Compound & Space group & Theory & Result & measured \\
\hline
SrF$_{2}$ & Pnma, #62 & r2SCAN & Hill-averaged shear modulus G$_{H}$ 30.06 GPa; Young's modulus (Voigt–Reuss–Hill average) 79.60 GPa; Poisson's ratio (Voigt–Reuss–Hill average) 0.324; longitudinal wave velocity of the polycrystalline aggregate 4.944 km/s; transverse sound velocity v$_{t}$ of the polycrystalline aggregate 2.522 km/s & SrF2 (Fm-3m): Young's modulus = 89 GPa; SrF2 (cubic, Fm-3m): Poisson's ratio = 0.29 (293 K, polycrystal average from single-crystal data); SrF2 (fluorite, Fm-3m): shear modulus = 34.6 GPa (300 K, Hill average of single-crystal constants, ultrasonic pulse), longitudinal speed of sound = 5.21 km/s (polycrystal), transverse speed of sound = 2.84 km/s (polycrystal) \\
SrRaSe$_{2}$ & R$\bar{3}$m, #166 & PET-MAD-S 1.6 (machine-learned potential) & Hill-averaged shear modulus G$_{H}$ 24.74 GPa; Young's modulus (Voigt–Reuss–Hill average) 60.97 GPa; elastic constant C$_{11}$ 68.50 GPa; elastic constant C$_{12}$ 20.17 GPa; elastic constant C$_{13}$ 25.17 GPa; elastic constant C$_{33}$ 63.54 GPa & - \\
AlIn$_{5}$Sb$_{6}$ & R3, #146 & SevenNet-0 (machine-learned potential) & Hill-averaged shear modulus G$_{H}$ 12.44 GPa; Young's modulus (Voigt–Reuss–Hill average) 33.69 GPa; elastic constant C$_{11}$ 55.79 GPa; elastic constant C$_{12}$ 31.52 GPa; elastic constant C$_{13}$ 27.74 GPa; elastic constant C$_{33}$ 60.33 GPa & - \\
LiSbS$_{2}$ & Pnma, #62 & rVV10 & Hill-averaged shear modulus G$_{H}$ 14.47 GPa; Young's modulus (Voigt–Reuss–Hill average) 37.98 GPa; Poisson's ratio (Voigt–Reuss–Hill average) 0.312; longitudinal wave velocity of the polycrystalline aggregate 3.885 km/s; transverse sound velocity v$_{t}$ of the polycrystalline aggregate 2.030 km/s & - \\
hcp Sc & - & PET-OMAD-S (machine-learned potential) & Hill-averaged shear modulus G$_{H}$ 25.24 GPa; Young's modulus (Voigt–Reuss–Hill average) 64.50 GPa; elastic constant C$_{11}$ 81.87 GPa; elastic constant C$_{12}$ 30.79 GPa; elastic constant C$_{13}$ 32.77 GPa; elastic constant C$_{33}$ 78.97 GPa & shear modulus = 29.1 GPa (CRC handbook value), Young's modulus = 75.2 GPa (α, hcp, 300 K), C11 = 99.3 GPa (α, hcp, 300 K), C12 = 45.7 GPa (hcp, single crystal, 298 K), C13 = 29.4 GPa (α, close-packed hexagonal, single crystal, 300 K), C33 = 106.9 GPa (hcp, single crystal, 298 K) \\
CaMgAg4Se8 & I-4 & PBEsol & Hill-averaged shear modulus G$_{H}$ 11.08 GPa; Young's modulus (Voigt–Reuss–Hill average) 30.83 GPa; Γ-point frequency of the computational cell's topmost phonon branch 248.0 cm^-1; Poisson's ratio (Voigt–Reuss–Hill average) 0.391; longitudinal wave velocity of the polycrystalline aggregate 3.239 km/s; transverse sound velocity v$_{t}$ of the polycrystalline aggregate 1.369 km/s & - \\
Si$_{3}$N$_{2}$O$_{3}$ & Cmcm, #63 & MACE-MPA-0 (machine-learned potential) & Hill-averaged shear modulus G$_{H}$ 125.0 GPa; Young's modulus (Voigt–Reuss–Hill average) 318.3 GPa; Poisson's ratio (Voigt–Reuss–Hill average) 0.274; longitudinal wave velocity of the polycrystalline aggregate 10.47 km/s; transverse sound velocity v$_{t}$ of the polycrystalline aggregate 5.848 km/s; Debye temperature from elastic constants 928.2 K & - \\
NaSbOCl$_{4}$ & C2/m, #12 & rVV10 & Hill-averaged shear modulus G$_{H}$ 14.31 GPa; Young's modulus (Voigt–Reuss–Hill average) 36.72 GPa; Poisson's ratio (Voigt–Reuss–Hill average) 0.283 & - \\